Crystal; Space group; Case; experimental value; Functional; Result
Cu2Co2N (copper cobalt nitride); No. 123; -; -; MACE-MPA-0 (machine-learned potential); E_f 0.35 eV/atom
MgZnSe2 (magnesium zinc selenide); No. 26; superlattice with 1/1 periodicity; -; PBEsol; mean atomic volume 24.3 Å^3/atom
Mg3AsP; No. 156; superlattice with 1/1 periodicity; -; MACE-MPA-0 (machine-learned potential); mean atomic volume 20.7 Å^3/atom
In2Te3 (indium telluride); -; isolated sheet, two monolayers in the same orientation, tellurium above tellurium; -; LDA; electronic density of states near the Fermi level (within about 0.2 eV) 0.459 states/eV per atom
Li; No. 225; -; volume = 21.35 Å³/atom (diffraction); CHGNet 0.3.0 (machine-learned potential); mean atomic volume 20.6 Å^3/atom
SnSiGe; No. 51; superlattice with 1/1 periodicity; -; PBE; "ρ 4.625 g/cm3; ⟨dNN⟩ 2.503 angstrom; lattice constant a 12.67 angstrom; b lattice parameter 4.158 angstrom; c-axis lattice parameter 5.981 angstrom; average distance between Si and its 4 nearest neighbours 2.495 angstrom"
Cd3ZnS2Te2; No. 6; -; -; Stillinger-Weber (force field); θD^el 240.3 K
intermetallic NiV2; No. 225; -; -; LAK; computed bandgap energy 0.00 eV